Calculated properties

Crystal & Symmetry & System & Functional & Remark & Result & observed \\
\hline
ZrSnSi₆C₄Ge₄ & Amm2 & - & OFR2 & - & average DOS within approximately ±0.4 eV of the Fermi level 0.261 states/eV per atom & - \\
LaRuC₂ & Cmcm & - & DFT-r2SCAN & - & length of lattice vector a 4.364 Å; b-axis length 9.843 Å; length of lattice vector c 5.340 Å; D_calc 7.645 g cm⁻³; average nearest-neighbor distance ⟨dNN⟩ 1.884 Å; min. Ru–1NN distance 2.152 Å & - \\
ordered HfS₀.₅Se₀.₅Te & Pmm2 & - & DFT-PBEsol & - & volume 27.5 Å^3/atom & - \\
rhombohedral LaOF & - & - & rev-vdW-DF2 & - & volume 16.1 Å^3/atom & volume = 15.96 Å³/atom (diffraction) \\
CoPd₂ & C2/m & magnetic moments reversed on every other (010) plane & AM05 & - & average DOS within approximately ±0.4 eV of the Fermi level 1.480 states/eV per atom; highest spin magnetic moment among all atomic sites 2.022 Bohr magnetons & - \\
Ba₂ZrNbO₆ & P4/mmm & - & N12 & - & average DOS within approximately ±0.2 eV of the Fermi level 0.262 states/eV per atom & - \\
NbVPd₆ & P6̄m2 & - & DFT-HSE06 & - & calculated band gap 0.00 eV & - \\
YTiF6 & Fm-3m & - & WC & - & net magnetic moment μ 0.12 μB/atom & - \\
Ca₆In₂O & Fm3̄m & biaxial ε∥ = +2%, (110) plane & DFT-HSE06 & - & volume 28.7 Å^3/atom & - \\
TiAgGe₂ & P4/nmm & fixed HfAgGe₂ cell & DFT-HSE06 & - & elastic stiffness coefficient c33 112.5 GPa; elastic stiffness coefficient c44 45.24 GPa; ν_VRH 0.266; polycrystalline P-wave velocity 4.423 km/s; S-wave velocity of the polycrystalline material 2.496 km/s; θD from elastic constants 316.6 K & - \\
C40 NbSi₂ & - & - & DFT-PBEsol & - & B0 188 GPa & bulk modulus = 191.5 GPa (single crystal, resonant ultrasound spectroscopy) \\
RhGa & P213 & -2% biaxial strain in the (001) plane & DFT-r2SCAN & - & D_calc 10.41 g cm⁻³; average nearest-neighbor distance ⟨dNN⟩ 2.487 Å; min. Ga–1NN distance 2.487 Å; first-shell Ga bond distance (max.) 3.018 Å; strain component in the direction normal to (001) 2.076 % & - \\
Cs₂NaVClF₅ & I4mm & magnetic moments reversed on every other (110) plane & DFT-r2SCAN & - & net magnetic moment μ 0.00 μB/atom & - \\
Ti₈Al₄CN₃ & P3̄m1 & under uniaxial strain of -2% in the [11̄00] direction & optB86b-vdW & - & average DOS within approximately ±0.4 eV of the Fermi level 0.444 states/eV per atom & - \\
Ti₂Nb₂Si₃ & R3̄m & - & OFR2 & - & average DOS within approximately ±0.2 eV of the Fermi level 0.490 states/eV per atom & - \\
ordered Mg₀.₅Cd₀.₅Zn₂Rh₄Si & I4/mmm & - & SevenNet-l3i5 (machine-learned potential) & without LO-TO splitting & top zone-centre optical mode 303 cm^-1 & - \\
NaLi₂MoO₄ & P4̄2c & - & DFT-HSE06 & - & net magnetic moment μ 0.12 μB/atom & - \\
Sc₂FeSn₄Ge₂ & I4/mmm & - & DFT-PBEsol & - & volume 20.8 Å^3/atom & - \\
Li3Ag2Cu & Amm2 & -3% biaxial strain in the (001) plane & DFT-PBEsol & doubtful & E_strain 8.201 meV atom⁻¹ & - \\
Hf₅CN₄ & R3̄m & - & MACE-MPA-0 (machine-learned potential) & - & volume 11.8 Å^3/atom & - \\
SiSe2 & Ibam & at 2 GPa & vdW-DF2 & - & calculated min. direct gap 2.058 eV & - \\
YLuCd₂P₂O₂ & P2/m & - & DFT-r2SCAN & - & optical absorption threshold at 10 per micron 2.882 eV; reflectivity at 589 nm 28.16 %; refractive index n (λ = 589 nm) 3.261; imaginary part of the refractive index at 589 nm 0.034; refractive index n (λ = 193 nm) 1.367; imaginary part of the refractive index at 193 nm 2.007 & - \\
La₃NiN₃ & P4/mmm & - & DFT-PBEsol & - & B0 129 GPa & - \\
SrFeAlSe₄ & P4/nbm & - & WC & - & net magnetic moment μ 0.65 μB/atom & - \\